TiCo6Ge4Si2 (space group #187) was studied in vdW-DF-cx, where its volume per atom equals 12 Å^3/atom.

rutile GeO2 (space group P42/mnm) (+0.5% biaxial strain in the (001) plane) was studied in rigid-ion Morse (force field), where its energy difference ΔE with respect to the unstrained lattice equals 0.722 meV/atom and its mean biaxial stress (tension positive) equals 2.430 GPa.

LaAgO3 (space group #221) was studied in SevenNet-l3i5 (machine-learned potential), where its ΔH_f equals -1.5 eV/atom.

Within r2SCAN meta-GGA, Hf3Cr3C4 (space group #156) is found to have an electronic density of states near the Fermi level (within about 0.2 eV) of 0.196 states/eV per atom, a spin polarization near E_F of 11.07 % and a largest atomic spin magnetic moment of 2.666 μB.

Within r2SCAN meta-GGA, LuYAl2O6 (space group #155) (remark: doubtful: it includes the strain energy of another functional's geometry) is found to have a ΔH_f of -3.6 eV/atom.

ordered Ge0.5Sn2.5N4 (space group #216) was studied in DFT (PBE) (remark: doubtful: it includes the strain energy of another functional's geometry), where its ΔH_f equals 0.4 eV/atom.

ZrSi5N8 (space group #82) (under uniaxial strain of +1.6% in the [100] direction) was studied in GFN1-xTB (tight binding), where its volume per atom equals 11 Å^3/atom.

When unstrained PrCuO2 (R-3m) is measured, the volume is 17.34 Å³/atom (diffraction). delafossite PrCuO2 (under uniaxial strain of -2% in the [1-100] direction) was studied in DFT (PBE), where its volume per atom equals 17 Å^3/atom.

Si3C5 (space group P-43m) (-2.25% biaxial strain in the (001) plane) was studied in GFN1-xTB (tight binding), where its lowest q = 0 optical phonon frequency ν_opt (minus sign if imaginary) equals 349.8 1/cm.

3R-MoSe2 (space group #160) (ε_biax = +0.5% in the (0001) plane) was studied in DFT-LDA, where its volume per atom equals 20 Å^3/atom.

Hf3CN2 (space group #164) (under uniaxial strain of -1% in the [0001] direction) was studied in DFT-LDA, where its electronic density of states near the Fermi level (within about 0.2 eV) equals 0.262 states/eV per atom, its energy difference ΔE with respect to the unstrained lattice equals 1.454 meV/atom and its uniaxial tensile stress (negative in compression) equals -4.085 GPa.

ScYO3 (space group #161) (under uniaxial strain of -2.25% in the [0001] direction) was studied in DFT (PBEsol), where its volume per atom equals 12 Å^3/atom.

ordered Cd0.5Zn0.5Te (space group #156) (ε_biax = -0.75% in the (0001) plane) was studied in DFT (PBE), where its volume per atom equals 32 Å^3/atom.

MoMnP2 (space group #164) was studied in DFT-LDA, where its magnetic moment per atom equals 0.4 μB per atom.

Within r2SCAN meta-GGA, Sc2InN3 (space group #164) (ε_biax = -2% in the (10-10) plane) (remark: doubtful) is found to have an average electron effective mass of 0.55 m_0.

Within DFT (PBE), a two-dimensional crystal of HfTaTe4 is found to have a work function φ of 4.5 eV.